Simulation summary

| Compound | Space group | Theory | Remark | Energy of formation [eV/atom] | experimental value |
|---|---|---|---|---|---|
| Pt<sub>3</sub>Cd | P-6m2, hexagonal | r2SCAN+rVV10 | - | -0.08 | - |
| NaTlTe<sub>2</sub> | P-6m2, hexagonal | PET-OMAD-S (machine-learned potential) | - | -0.39 | - |
| YScHf2Ag2 | P-1 | AM05 | doubtful: it includes the strain energy of another functional's geometry | -0.12 | - |
| Li2CN2 | R-3m | MS0 | - | -0.73 | - |
| Zn2SiGePAs3 | P1 | DFT (r2SCAN) | - | -0.28 | - |
| Ca4Al3GaAs4O4 | P1 | DFT (r2SCAN) | - | -1.87 | - |
| ordered Mg<sub>0.5</sub>Cd<sub>0.5</sub>O | R-3m, rhombohedral | SCAN | - | -2.10 | - |
| CdPb<sub>3</sub>S<sub>3</sub>Se | R3m, rhombohedral | BEEF-vdW | - | -0.59 | - |
| Al<sub>5</sub>PAs<sub>3</sub>Sb | Imm2, orthorhombic | SCAN+rVV10 | - | -0.50 | - |
| CoPt | Pmma, orthorhombic | DFT (r2SCAN) | not the ground state | -0.12 | CoPt (P4/mmm): formation enthalpy = -25 kJ/mol, or -0.13 eV/atom (thermochemical compilation) |
| CaAuAl | P-62m, hexagonal | DFT (LDA) | - | -0.72 | - |
| InScO<sub>2</sub> | R-3m, rhombohedral | SCAN | doubtful: it includes the strain energy of another functional's geometry | -1.90 | - |
| Mg<sub>3</sub>Sn<sub>2</sub>ZnO<sub>6</sub> | Pm, monoclinic | DFT (LDA) | doubtful: it includes the strain energy of another functional's geometry | -2.22 | - |
| Zn<sub>2</sub>AgGa | P4/mmm, tetragonal | DFT (r2SCAN) | - | 0.05 | - |
| InGaPAs | Pmn2<sub>1</sub>, orthorhombic | MS1 | - | -0.30 | - |
| CdSnAsBi | I2<sub>1</sub>2<sub>1</sub>2<sub>1</sub>, orthorhombic | PET-MAD-S 1.6 (machine-learned potential) | - | -0.05 | - |
| NaLiSrSiO<sub>4</sub> | I-4, tetragonal | DFT-PBEsol | - | -2.63 | - |
| HfZr<sub>3</sub>Ge<sub>2</sub>N<sub>2</sub> | P3m1, trigonal | optB88-vdW | doubtful: it includes the strain energy of another functional's geometry | -1.28 | - |
| InGa<sub>3</sub>Al<sub>3</sub>As<sub>7</sub> | R3m, rhombohedral | DFT (LDA) | doubtful: it includes the strain energy of another functional's geometry | -0.37 | - |
| Nb3TaMo4 | P4/mmm | PET-MAD-S 1.6 (machine-learned potential) | - | -0.13 | - |
| W<sub>2</sub>Nb<sub>2</sub>Si<sub>3</sub>Ge | Pm, monoclinic | DFT-PBEsol | - | -0.22 | - |
| RbTaSe2 | P-6m2 | WC | - | -0.92 | - |
| MgSn<sub>8</sub> | I4/mmm, tetragonal | hybrid DFT (HSE06) | - | 0.12 | - |
| K2SnCl6 | P-3m1 | DFT (LDA) | doubtful: it includes the strain energy of another functional's geometry | -1.61 | K2SnCl6 (Fm-3m): formation enthalpy = -1518 kJ/mol, or -1.748 eV/atom (single crystal, 298 K) |